Calculated properties

Q: What does DD-RSH-CAM give for 2H-CuYO2?
A: The computed E_gap is 4.95 eV.
Experiment gives CuYO2 (phase not stated) an optical gap of 3.5 eV.

Q: What does DFT-PBEsol give for SrN3Cl (space group P2_1/m, #11)?
A: The average volume per atom is 16.5 Å3/atom.

Q: What does G0W0+BSE give for NiC2N2SeS (space group Cm, #8)?
A: The binding energy of the lowest Q = 0 exciton is 1.955 eV, the first bright exciton energy EX is 4.032 eV and the index of refraction n at a wavelength of 589 nm accounting for electron-hole attraction is 2.153.

Q: What does PET-OMat-S (machine-learned potential) give for MgCd3Zn2Se6 (space group P3m1) (+1.6% biaxial strain in the (11-20) plane)?
A: The lowest Γ-point phonon frequency excluding acoustic modes (imaginary reported as negative) is 24.02 cm-1.

Task: estimate the DFT-PBEsol result for InAuPd2 (space group P4/mmm, #123).
Answer: B0 167 GPa

Q: What does DD-RSH-CAM give for Nb3LiO8 (space group Cm, #8) (under 2 GPa)?
A: The computed E_gap is 5.04 eV.
As measured, Nb3LiO8 (P21/c) at ambient pressure has a band gap of 3.76 eV (powder, diffuse reflectance).

Task: estimate the PET-OMat-S (machine-learned potential) result for Al3Rh2Ti (space group P4/mmm, #123) (-0.75% (001) biaxial strain) (remark: without LO-TO splitting).
Answer: highest Γ-point phonon frequency 368 cm-1

Task: estimate the DFT-PBEsol result for W2TiTa (space group Fm-3m, #225).
Answer: B0 233 GPa

Q: What does DFT (LDA) give for LiN3 (space group C2/m)?
A: The enthalpy of formation is -0.51 eV atom⁻¹.
When it is measured, the formation enthalpy is 10.8 kJ/mol (298 K).

Q: What does DFT (LDA) give for GaIn4PSb4 (space group R3m, #160)?
A: The average volume per atom is 30.7 Å3/atom.

Q: What does MACE-MPA-0 (machine-learned potential) give for GaInAu2Hf2 (space group P-4m2, #115)?
A: The average volume per atom is 21.7 Å3/atom.

Q: What does DFT (LDA) give for MoKCs2BrF5 (space group I4mm, #107)?
A: The magnetic moment is 0.30 Bohr magnetons per atom.

Task: estimate the DFT-PBEsol result for Al3B2As5 (space group Imm2, #44).
Answer: lowest Γ-point phonon frequency excluding acoustic modes (imaginary reported as negative) 71.72 cm-1

Q: What does DFT-PBEsol give for Ag2H6N2IBr (space group Pm, #6)?
A: The enthalpy of formation is -0.42 eV atom⁻¹.

Task: estimate the SOGGA result for RhLa2Se (space group R-3m, #166).
Answer: average volume per atom 26.2 Å3/atom

Task: estimate the DFT-r2SCAN result for AgP2 (space group P2_1/c, #14).
Answer: average volume per atom 18.9 Å3/atom
Experiment gives it a volume of 18.76 Å³/atom (diffraction).

Task: estimate the DFT-HSE06 result for IrSn (space group Cmcm).
Answer: DOS within ~0.4 eV of EF 0.308 states/eV per atom

Task: estimate the optPBE-vdW result for AgYMg2 (space group F-43m, #216).
Answer: c44 33.57 GPa, Poisson's ratio (Voigt–Reuss–Hill average) 0.318, longitudinal wave velocity of the polycrystalline aggregate 4.194 km/s, aggregate shear-wave velocity VS 2.166 km/s and Debye temperature from elastic constants 255.6 K

Q: What does DFT-HSE06 give for MnBaP (space group P4/nmm, #129) (remark: doubtful: it relaxed to a cell whose proportions differ from the given one's by over 8%)?
A: The lowest Γ-point phonon frequency excluding acoustic modes (imaginary reported as negative) is 58.34 cm-1.

Q: What does HISS give for PbIn (space group P4/mmm, #123)?
A: The lowest Γ-point phonon frequency excluding acoustic modes (imaginary reported as negative) is 50.67 cm-1.

Task: estimate the DFT-PBEsol result for TaAl3 (space group P4/mmm).
Answer: c13 45.53 GPa, c33 210.6 GPa, c44 37.01 GPa, Poisson's ratio (Voigt–Reuss–Hill average) 0.328, longitudinal wave velocity of the polycrystalline aggregate 5.117 km/s and aggregate shear-wave velocity VS 2.587 km/s

Task: estimate the DFT-r2SCAN result for ordered RuGa0.5Al0.5 (space group Fm-3m, #225).
Answer: ρ(300 K) 9.1 μΩ cm

Task: estimate the DFT-HSE06 result for Nb2BaO6 (space group C2/m, #12) (ε_[001] = -0.8%, uniaxial).
Answer: computed direct gap Eg,dir 5.197 eV, E_strain 0.400 meV per atom and stress along the uniaxial loading direction (positive for tension) -1.026 GPa
In experiments on unstrained Nb2BaO6 (C2221), the band gap is 3.84 eV (powder, diffuse reflectance).

Task: estimate the N12-SX result for ZnInAsS (space group R3m).
Answer: computed direct gap Eg,dir 1.036 eV

Task: estimate the DFT-PBEsol result for SrSi (space group Pnma).
Answer: DOS within ~0.2 eV of EF 0.326 states/eV per atom

Task: estimate the PET-MAD-S 1.6 (machine-learned potential) result for Al2InAs3 (space group Imm2, #44) (-1.2% (001) biaxial strain).
Answer: lowest Γ-point phonon frequency excluding acoustic modes (imaginary reported as negative) 69.17 cm-1, direction-averaged lattice contribution to the thermal conductivity at 300 K 25.82 W/(m·K) and average lattice thermal conductivity of the isotopically pure crystal at 300 K 25.88 W/(m·K)

Q: What does DFT-r2SCAN give for GaPdLa (space group P-6m2, #187)?
A: The DOS within ~0.2 eV of EF is 0.713 states/eV per atom, the Fermi-surface average of vF is 4.898 10⁵ m/s, the orientationally averaged unscreened plasma frequency is 4.764 eV, the Drude plasma frequency for light polarized in the basal plane is 4.931 eV, the ħω_p,c is 4.411 eV and the direction-averaged ρλ is 12.23 10⁻¹⁶ Ω m².

Q: What does rev-vdW-DF2 give for ordered ScTe0.5Se0.5 (space group P-6m2, #187) (remark: doubtful: it includes the strain energy of another functional's geometry)?
A: The enthalpy of formation is -1.41 eV atom⁻¹.

Task: estimate the r2SCAN0 result for ordered InAs0.2Sb0.8 (space group I-4m2, #119).
Answer: computed direct gap Eg,dir 0.694 eV

Q: What does sX-LDA give for Zn7CdS5Se3 (space group P3m1, #156)?
A: The computed direct gap Eg,dir is 2.134 eV.

Q: What does DFT-PBEsol give for CuY2Mg (space group P4/mmm, #123)?
A: The enthalpy of formation is -0.14 eV atom⁻¹.

Q: What does SCAN+rVV10 give for SnGaMg2 (space group I4/mmm, #139)?
A: The average volume per atom is 20.7 Å3/atom.